First-principles data

cubic Na₃(SeO₄)F (P-43m, #215) by r2SCAN -> theoretical direct gap E_g^dir 5.09 eV
orthorhombic BaYCrO₄ (Pnma, #62) by HSE06 -> theoretical direct gap E_g^dir 3.11 eV
rhombohedral LiSc₂TaO₆ (R3, #146) by HSE06 -> theoretical direct gap E_g^dir 6.02 eV, theoretical E_g^SOC 5.87 eV, theoretical smallest same-k valence-to-conduction gap with SOC 5.95 eV
rhombohedral nickel thiophosphate (NiPS₃) (R-3, #148) by r2SCAN+rVV10 -> theoretical direct gap E_g^dir 1.66 eV [experiment: NiPS3 (C2/m): band gap 1.6 eV]